{"compound": "monoclinic Ti6C5", "space_group": "C2/m", "method": "DFT (r2SCAN)", "magnetic moment [μB per atom]": 0.0}
{"compound": "cubic IrSn2", "space_group": "Fm-3m", "method": "DFT (r2SCAN)", "volume [Å³ per atom]": 22, "expt.": "volume 21.22 Å³/atom (diffraction)"}
{"compound": "cubic HfTa3C4", "space_group": "Pm-3m", "method": "a learned potential, quasi-harmonic to first order, on a structure that the potential relaxed and DFT didn't", "thermal expansion along c at 300 K by a learned potential [10⁻⁶/K]": 5.5}
{"compound": "BaAl2GeS6", "space_group": "P1", "system": "(010) surface", "method": "DFT (r2SCAN)", "surface energy [J/m²]": 0.5}
{"compound": "orthorhombic BaSi2", "method": "DFT (r2SCAN)", "magnetic moment [μB per atom]": 0.0}
{"compound": "MnPd15Sn4", "space_group": "P4/mmm", "method": "DFT (r2SCAN)", "shear modulus [GPa]": 54, "Young's modulus [GPa]": 147}
{"compound": "(01-12)-oriented rhombohedral PaV3O6 surface", "space_group": "R3", "method": "r2SCAN+rVV10", "remark": "may be polar", "surface energy [J/m²]": 1.6}
{"compound": "monoclinic Li4Mo3O8", "space_group": "C2", "method": "r2SCAN+U", "density [g/cm³]": 4.55, "energy above competing phases [meV/atom]": 68}
{"compound": "rhombohedral Ca3Y4O9", "space_group": "R32", "method": "r2SCAN+rVV10", "magnetic moment [μB per atom]": 0.0}
{"compound": "rhombohedral CrB2", "space_group": "R-3m", "method": "DFT (r2SCAN)", "remark": "the magnetic order is undecided", "magnetic moment [μB per atom]": 0.0}
{"compound": "tetragonal MgGa2GeN4", "space_group": "I-42m", "method": "the RPA on formation and cohesion (on r2SCAN's orbitals)", "cohesive energy by the RPA [eV per atom]": 4.37, "formation energy by the RPA [eV per atom]": -0.65}
{"compound": "HoFeO3", "space_group": "Pnma", "method": "r2SCAN+U", "formation energy [eV per atom]": -2.9, "expt.": "formation enthalpy -1364 kJ/mol, or -2.828 eV/atom (298.15 K, solid-state electrochemical cells and DSC)"}
{"compound": "Ti4MoC5", "space_group": "P63/mmc", "method": "DFT (r2SCAN)", "density [g/cm³]": 5.71, "energy above competing phases [meV/atom]": 0, "cohesive energy [eV/atom]": 7.09, "states at Fermi level [per eV per atom]": 0.09}
{"compound": "hexagonal CaPd5", "space_group": "P6/mmm", "method": "the learned potential PET-MAD (at r2SCAN's structures)", "formation energy by a learned potential [eV per atom]": -0.380, "height above the mixture of other formulas by a learned potential [meV per atom]": 0.0, "pressure by a learned potential at DFT's cell [GPa]": 0.0}
{"compound": "orthorhombic CaB2C6", "space_group": "Cmmm", "method": "hybrid DFT (HSE06)", "theoretical band gap [eV]": 0.0}
{"compound": "orthorhombic Mg2AsN3", "space_group": "Cmc21", "method": "hybrid DFT (HSE06)", "theoretical least direct gap [eV]": 4.22}
{"compound": "YPt2Si", "space_group": "Pnma", "system": "(100) surface", "method": "DFT (r2SCAN)", "surface energy [J/m²]": 1.6}
{"compound": "wurtzite CdS", "space_group": "P63mc", "system": "(11-20) surface", "method": "r2SCAN+rVV10", "surface energy [J/m²]": 0.6}
{"compound": "tetragonal Fe3Ni2", "space_group": "P4/mmm", "method": "DFT (r2SCAN)", "density [g/cm³]": 8.36, "energy above competing phases [meV/atom]": 18, "cohesive energy [eV/atom]": 4.73, "states at Fermi level [per eV per atom]": 0.67}
{"compound": "Ag2MgSiS4", "space_group": "I-42m", "method": "r2SCAN+rVV10", "magnetic moment [μB per atom]": 0.0}
{"compound": "YP5", "space_group": "P21/m", "method": "r2SCAN+rVV10", "bulk modulus [GPa]": 72}
{"compound": "orthorhombic CdAsP", "space_group": "I212121", "method": "hybrid DFT (HSE06)", "Young's modulus [GPa]": 65.1, "shear modulus [GPa]": 26, "bulk modulus [GPa]": 46}
{"compound": "trigonal Ga2VSe4", "space_group": "P-3m1", "method": "hybrid DFT (HSE06)", "theoretical least direct gap [eV]": 1.17}
{"compound": "(0001)-oriented trigonal CaAl2Ge2O8 surface", "space_group": "P-3", "method": "DFT (r2SCAN)", "surface energy [J/m²]": 0.9}